Computed values

PET-MAD-S 1.6 (machine-learned potential) run on MgCdZn2O4 in P-42m, tetragonal, Al(Mg), 1 in 4 finished: substitution energy = -1.24 eV
GGA-PBEsol run on InGaAl2P4 in P222_1, orthorhombic, Si(P) (next to 4 Al), 1 in 16 (remark: doubtful) finished: net spin moment of the cell = 0.217 μB, largest spin moment on one atom = 0.055 μB
GGA-PBEsol run on Sc3NO3 in P2_1/m, monoclinic, (010) slab, 4.7 Å film finished: ionization potential = 5.03 eV
r2SCAN+D3(BJ)-ATM run on YZr5In6 in Immm, orthorhombic finished: density of states within about 0.4 eV of the Fermi level = 0.661 states/eV per atom
rVV10 run on Li3Ca3Zn5Sn in Imm2, orthorhombic (remark: doubtful: it includes the strain energy of another functional's geometry) finished: formation energy = -0.24 eV per atom
optB86b-vdW run on Ta3Mo in I4/mmm, tetragonal, (100) slab, 11.5 Å film finished: density of states within about 0.2 eV of the Fermi level = 1.110 states/eV per atom
HSE run on HfZr2MoC4 in R3m, rhombohedral finished: density of states within about 0.4 eV of the Fermi level = 0.169 states/eV per atom
r²SCAN run on orthorhombic perovskite LuCoO3, (100) slab, 5.4 Å film finished: ionization potential = 5.30 eV
HSE12+SOC run on Ca5Se4Te in I4/m, tetragonal, (001) slab, 11.9 Å film finished: ionization potential = 5.29 eV
GGA-PBEsol run on Pt2Sn3 in R-3c, rhombohedral, Bi(Sn), 1 in 18 finished: density of states within about 0.4 eV of the Fermi level = 0.408 states/eV per atom
HISS+SOC run on La4RuIr in Cmmm, orthorhombic, (100) slab, 4.7 Å film finished: calculated band gap = 0.00 eV
SG4 run on orthorhombic V2O5 in Pmmn, orthorhombic, (100) slab, 7.1 Å film finished: electron affinity = 5.51 eV [experiment: V2O5 (Pmmn): electron affinity = 6.46 eV]
HSE run on Zn6S5Se in Pm, neutral S vacancy (site 4 of 5), 24-atom cell finished: mean outward shift of the defect site's first shell of neighbours = -0.179 Å, largest shift of a host atom = 0.546 Å
r²SCAN run on In2GaP3 in P2_1, monoclinic, neutral P(i), 24-atom cell finished: largest shift of a host atom = 0.748 Å
HSE run on La3Ga5SnO14 in P321, trigonal finished: lattice constant a = 8.281 Å, lattice constant c = 5.164 Å, density = 6.000 g/cm³, mean distance to the nearest neighbour = 1.925 Å, mean distance from Ga to its 4 nearest neighbours = 1.849 Å [experiment: a = 8.251, c = 5.146 Å (diffraction)]
GGA-PBEsol run on Nb3In in P4/mmm, tetragonal, (110) slab, 4.8 Å film finished: surface energy = 1.88 J/m²
HSE run on MnFe2Al3, (101)-oriented film, about 8 Å thick ({310} on the underlying cubic axes), with In for the outermost Al (remark: doubtful) finished: work function = 4.12 eV
GGA-PBEsol run on double perovskite Sr2AlNbO6, Ir(Nb), 1 in 4 finished: net spin moment of the cell = 2 μB
GGA-PBEsol run on Cu2CdGeTe4 in C2 finished: calculated band gap = 0.00 eV
GGA-PBEsol run on SrMg2F6 in P-31m, trigonal, (11-20) slab, 10.5 Å film finished: mean distance to the nearest neighbour = 1.999 Å, distance between the film's outermost nuclei = 9.577 Å, shortest distance between two atoms = 1.886 Å
BLYP run on Mg3Cd2Zn2O7 in Cm, monoclinic, neutral Vac(Zn) (site 1 of 2), 42-atom cell finished: net spin moment of the cell = 1.998 μB, largest spin moment on one atom = 0.331 μB
r2SCAN+rVV10 run on KCuF3 in Pm-3m, neutral F vacancy, 40-atom cell, from the pure elements finished: formation energy = 3.37 eV
vdW-DF2 run on chalcopyrite CdGeP2 in I-42d, tetragonal, Pd(Ge), 25% Pd finished: calculated gap between filled and empty levels = 0.000 eV
optB88-vdW run on Mg6ZnGa in Fmmm, orthorhombic, Sn(Mg) (next to 2 Ga, 8 Mg and 2 Zn), 1 in 24 (remark: doubtful: it includes the strain energy of another functional's geometry) finished: substitution energy = -0.06 eV
MACE-MPA-0 (machine-learned potential) run on TiPt3Te8 in P-3m1, trigonal, neutral Ti(Pt) (site 1 of 2), 36-atom cell, from the pure elements (remark: doubtful: it includes the strain energy of another functional's geometry) finished: formation energy = 0.07 eV
r²SCAN run on BaCu4P2 in C2/m, monoclinic, As(P), 1 in 10 finished: substitution energy = 0.24 eV
GGA-PBEsol run on BaAu2 in I41/amd finished: density of states within about 0.2 eV of the Fermi level = 0.410 states/eV per atom
HSE run on BaSrLaTaO6 in Cm, monoclinic finished: density = 6.822 g/cm³, mean distance to the nearest neighbour = 2.154 Å, lattice constant a = 10.34 Å, lattice constant b = 6.035 Å, lattice constant c = 6.076 Å, β of the conventional cell = 124.7 °
HSE run on GdB2, (11-20)-oriented film, about 8 Å thick, with Hf for the outermost Gd finished: net magnetic moment = 1.41 μB per atom
GGA-PBEsol run on Ta4AlC3 MAX phase, W(Ta) (3-fold site), 12.5% W finished: density of states within about 0.4 eV of the Fermi level = 0.338 states/eV per atom
HSE run on Cs3Ag2I in C2/c (remark: doubtful) finished: hole mass (harmonic mean over directions) = 0.916 m_e
HSE run on Cu4C4N4SeS3 in Cm, monoclinic finished: mean distance from S to its nearest neighbour = 1.657 Å, mean distance from Se to its nearest neighbour = 1.815 Å